First-principles data

crystal	space group	system	experiment	theory	remark	electron affinity [eV]
ordered MgS0.5Se0.5 (11-20) surface	R-3m, rhombohedral	5.6 Å thick	-	r²SCAN	-	3.83
Bi3SbSe6	-	freestanding sheet	-	PBE+D3(BJ)	doubtful	4.93
Fe2BaP2O8 (100) surface	P-1, triclinic	8.1 Å thick	-	vdW-DF-C09	-	4.25
PbPTe3	-	As replacing P in a sheet, substitution level 1/6	-	HSE06@PBE	-	3.96
M'-lutetium orthotantalate (010) surface	-	16.2 Å thick	-	GGA-PBEsol	-	3.68
LiBiO3	R-3c	(11-20) surface, 8.1 Å film	-	LDA	-	7.25
Mg2ZnCl6	C2/m	sheet, 1 layer	-	HSE06@PBE	-	2.64
ordered AlSe0.5S0.5	-	P replacing Se in a sheet, substitution level 1/9	-	PBE+D3(BJ)	-	5.18
α-germanium(II) selenide	-	freestanding sheet, 3 monolayers	GeSe (Pnma): electron affinity = 4.27 eV (ionisation energy less the band gap)	RPBE	-	3.66
In2GaAl2As5	R3m	(11-20) surface, 8.3 Å film	-	GGA-PBEsol	-	4.07
In3Se2S	-	sheet	-	GGA-PBEsol	doubtful	4.61
diamond cubic elemental silicon (111) surface	-	12.6 Å thick hydrogen-passivated film	-	AM05	-	3.74
cubic indium mononitride (110) surface	-	5.4 Å thick	InN (P63mc): electron affinity = 5.8 eV	GGA-PBE	-	4.54
CdO	Fm-3m	(001) surface, 4.7 Å film	-	r²SCAN	-	4.57
B1 magnesium monoxide (001) surface	-	17.0 Å thick	MgO (Fm-3m): electron affinity = 1 eV	HSE06+D3(BJ)	-	1.42
ordered Ga0.6Al0.4As0.2Sb0.8 (010) surface	Cm, monoclinic	4.3 Å thick	-	SCAN	-	3.80
ordered In0.5Ga0.5Sb	-	(11-20)-cut slab, ≈9-Å-thick layer	-	HSE06@PBE	-	3.63
AlIn2P2Sb (010) surface	Imm2, orthorhombic	4.3 Å thick	-	GGA-PBE	-	3.63
ordered Mg0.25Cd0.25Zn0.5S (11-20) surface	R3m, rhombohedral	5.9 Å thick	-	vdW-DF-cx	-	3.21
PdLi2H4 (101) surface	I4/mmm, tetragonal	11.0 Å thick	-	SCAN	-	3.64
2H-germanium (10-10) surface	-	6.9 Å thick hydrogen-passivated film	-	r2SCAN+rVV10	-	3.46
wurtzite ZnS	P63mc	(10-10) surface, 6.6 Å film	ZnS (zincblende, F-43m): electron affinity = 3.9 eV	HSE06@PBE	-	3.20
CoCs3F6 (110) surface	Fm-3m, cubic	10.2 Å thick	-	HSE	not the ground state; doubtful: the run may have ended in a false, metastable or unconverged electronic or spin state	3.49
Cu2SO4 (dicopper sulfate)	Fddd, orthorhombic	freestanding sheet, 1-layer-thick film	-	PBE0+D3(BJ)-ATM	-	2.11